Crystal; Space group; System; Functional; Remark; Result; expt.
Al6As4PSb; P3m1; -; PBEsol; doubtful; effective mass of electrons 0.40 m₀; -
FeRh2In; P4/mmm; -4.5% uniaxial strain along [100]; PBEsol+DMFT; -; "largest lasting magnetic moment of any d shell in the paramagnetic regime 2.972 μ_B; highest instantaneous on-site magnetic moment of the d electrons 3.106 μ_B"; -
cinnabar-type HgO; -; +3% equibiaxial strain in (11-20); HSE06+D3(BJ); -; calculated energy band gap 2.8 eV; unstrained HgO (Pnma): band gap = 1.9 eV (powder)
HfO8SiZr2; P-42m; -; r²SCAN+D3(BJ)-ATM; doubtful; hole effective mass (harmonic mean over directions) 3.013 m₀; -
Al2As3Ga2P; R3m; in the In2Al2PAs3 lattice; HSE06; -; calculated smallest direct gap 1.233 eV; -
SrBiBS4; C2/m; -; LDA; doubtful: it includes the strain energy of another functional's geometry; enthalpy of formation -1.0 eV per atom; -
AlHf2Ta; P4/mmm; -; SCAN+rVV10; -; "density of electronic states g(E) within roughly 0.2 eV on either side of the Fermi level 1.022 states/eV per atom; mean Fermi velocity ⟨vF⟩ 3.062 10⁵ m/s"; -
CaLi2Se4Si; I-4; -; r2SCAN; -; effective mass of electrons 0.73 m₀; -
NiRh2Zn3; P4/mmm; -; optB88-vdW; -; cell volume per atom 13 Å3/atom; -
Pd3Ti2Zn6Zr; Imm2; -; r2SCAN; -; "lattice constant a 4.385 Å; unit-cell parameter b 13.14 Å; lattice constant c 6.253 Å; crystallographic density Dx 8.278 g/cm^3; nearest-neighbor distance averaged over all atoms 2.644 Å"; -
Mg2PtZn; P63/mmc; -; PBEsol; -; cell volume per atom 17 Å3/atom; -
As2CuGa3Te2; P-4m2; -0.5% equibiaxial strain in (110); r2SCAN; -; "lattice constant a 4.119 Å; lattice constant c 11.71 Å; crystallographic density Dx 5.665 g/cm^3; nearest-neighbor distance averaged over all atoms 2.496 Å; smallest first-neighbour distance of copper 2.533 Å; largest Cu–ligand distance in the first coordination shell 2.533 Å"; -
Rh2TiZn; P4/mmm; -; HSE06; -; "elastic stiffness coefficient c13 131.0 GPa; elastic stiffness coefficient c33 313.3 GPa; elastic stiffness coefficient c44 89.15 GPa; isotropic Poisson ratio (VRH) 0.299; aggregate compressional wave velocity VP 5.871 km/s; aggregate shear-wave velocity VS 3.144 km/s"; -
BaCl6LaNa; P3; in the NaBaLaBr6 lattice; HSE06; without LO-TO splitting; ω_max(Γ) 196 cm^-1; -
AgCuZnPbSe4; I-4; -; r2SCAN; without LO-TO splitting; ω_max(Γ) 203 cm^-1; -
PdTl2F6; Fm-3m; -; r²SCAN+SOC; -; enthalpy of formation -1.8 eV per atom; -
AgTi2; I4/mmm; -1.5% [001] uniaxial strain; WC; -; "density of electronic states g(E) within roughly 0.2 eV on either side of the Fermi level 0.634 states/eV per atom; mean Fermi velocity ⟨vF⟩ 3.475 10⁵ m/s; E_strain -0.205 meV per atom; tension-positive uniaxial stress -0.532 GPa"; -
GaNbRu3Ti; Amm2; -; r2SCAN; without LO-TO splitting; ω_max(Γ) 284 cm^-1; -
CeIr; P63/mmc; -; r2SCAN; -; cell volume per atom 23 Å3/atom; -
ordered In0.4Ga0.6As; I-4m2; in the In2Ga3Sb5 lattice; r2SCAN; without LO-TO splitting; ω_max(Γ) 205 cm^-1; unstrained In0.4Ga0.6As (alloy, F-43m): highest zone-centre phonon = 260 cm⁻¹ (far-infrared reflectivity)
GaSnIO6; P312; -; PBEsol; -; "hole effective mass (harmonic mean over directions) 0.476 m₀; Hill-averaged shear modulus GH 42.54 GPa; VRH-averaged elastic modulus E 111.7 GPa; elastic stiffness coefficient c11 210.2 GPa; elastic stiffness coefficient c12 108.7 GPa"; -
BrCaO6Rh; P312; -; PBEsol; doubtful; "average electronic part of the relative permittivity 13.80; orientationally averaged refractive index in the long-wavelength limit 3.715"; -
foordite (Nb2O6Sn); -; -; PBEsol; -; static k value 75; -
TiSiO4; Pnc2; -; HSE06; -; bulk modulus B 283 GPa; -